First-principles data

dicalcium ruthenate (Ca2RuO4) (I4/mmm) was studied in SevenNet-l3i5 (machine-learned potential), where its formation energy equals -2.1 eV/atom.
Within rev-vdW-DF2, platinum molybdenum telluride (PtMoTe4) (P-6m2) is found to have a formation energy of -0.1 eV/atom.
Within DFT-r2SCAN, fluorite cadmium(II) fluoride (Fm-3m) is found to have a formation energy of -2.5 eV/atom. When it is measured, the formation enthalpy is -700 kJ/mol (298 K, thermochemical tables).
scandium aluminum nitride (Sc2AlN3) (P-3m1) (P3m1 ordered phase, 33% dissimilar pairs) was studied in MACE-MPA-0 (machine-learned potential), where its formation energy equals -1.7 eV/atom.
Within MACE-MPA-0 (machine-learned potential), B6AsSb5 (Cm) is found to have a formation energy of 0.3 eV/atom.
Cu3SSe2 (P3m1) was studied in DFT-PBE, where its formation energy equals -0.2 eV/atom.
HfTiO4 (P-4m2) was studied in DFT-r2SCAN, where its formation energy equals -3.5 eV/atom. As measured, HfTiO4 (orthorhombic alpha-PbO2 type, disordered, Pbcn) has a formation enthalpy of -2034 kJ/mol (powder, 298 K, oxide-melt solution calorimetry with tabulated oxide enthalpies).
Within SevenNet-0 (machine-learned potential), MgAlCH (P4/mmm) (remark: doubtful: it relaxed to a cell whose proportions differ from the given one's by over 8%) is found to have a formation energy of 0.0 eV/atom.
lutetium hafnium tantalum oxide (LuHf2TaO8) (I-4) was studied in SCAN (remark: doubtful: it includes the strain energy of another functional's geometry), where its formation energy equals -3.7 eV/atom.
lead zinc selenide (PbZn4Se5) (R3m) was studied in DFT-PBEsol, where its formation energy equals -0.6 eV/atom.
Ta3PtSi4 (Pm) was studied in DFT-r2SCAN (remark: doubtful: it includes the strain energy of another functional's geometry), where its formation energy equals -0.3 eV/atom.
Within PW91, ScBa2TaO6 (P4/mmm) (P4/mmm order with 67% unlike pairs) is found to have a formation energy of -3.4 eV/atom.
NbTi2Si2Ge (P2/m) was studied in rSCAN (remark: doubtful: it includes the strain energy of another functional's geometry), where its formation energy equals -0.5 eV/atom.
IGZO (InGaZnO4) (R3m) was studied in DFT-PBEsol, where its formation energy equals -1.7 eV/atom.
La4SbBi3 (Pm-3m) was studied in AM05, where its formation energy equals -1.1 eV/atom.
Within PBE+U, sodium lanthanum manganese oxide (Na2La2Mn3O10) (I4/mmm) is found to have a formation energy of -2.5 eV/atom.
ordered Ga0.75Al0.25P (P3m1) was studied in PET-MAD-S 1.6 (machine-learned potential), where its formation energy equals -0.6 eV/atom.
MoRhNi2 intermetallic (P3m1) was studied in SevenNet-0 (machine-learned potential), where its formation energy equals 0.0 eV/atom.
BFN (Ba2FeNbO6) (P4/mmm) (P4/mmm before relaxation) was studied in SCAN (remark: not the ground state; doubtful: it includes the strain energy of another functional's geometry), where its formation energy equals -2.9 eV/atom.
cadmium sulphide (CdS) (P6_3mc) was studied in PET-OMat-S (machine-learned potential), where its formation energy equals -0.6 eV/atom. As measured, CdS (α, wurtzite, P63mc) has a formation enthalpy of -34.5 kcal/mol, or -0.748 eV/atom (298 K).
Within LAK, Pb6SSe2Te3 (C2) (remark: doubtful: it includes the strain energy of another functional's geometry) is found to have a formation energy of -0.6 eV/atom.
hafnium zirconium titanium sulfide (HfZrTi2S8) (Amm2) was studied in MACE-MPA-0 (machine-learned potential), where its formation energy equals -1.1 eV/atom.
Within PET-OMat-S (machine-learned potential), BaCd3Se4 (Pm-3m) is found to have a formation energy of -0.7 eV/atom.
Within DFT-PBEsol, HfZrO4 (Cmmm) is found to have a formation energy of -3.6 eV/atom.